DFT results

Formula; Space group; Functional; Result; experiment
S(4-1-32) surface; R-3, #148; r2SCAN+D4; surface energy γ 0.15 J/m2; -
F4 N2 Ni1 O2; P-1, #2; r2SCAN+rVV10; magnetization M 0.00 μ_B/atom; -
As1 Te3; Ia-3d, #230; r2SCAN+rVV10; "density ρ 6.67 g/cm^3; energy above the lowest-energy combination of other phases 100 meV per atom; E_coh per atom 2.55 eV per atom; density of states at the Fermi level 0.51 per eV per atom"; -
vanadium oxide V₂O₅; P2₁/c, #14; r2SCAN+rVV10; volume 11.1 Å³ per atom; V2O5 (Pmmn): volume = 12.65 Å³/atom (diffraction)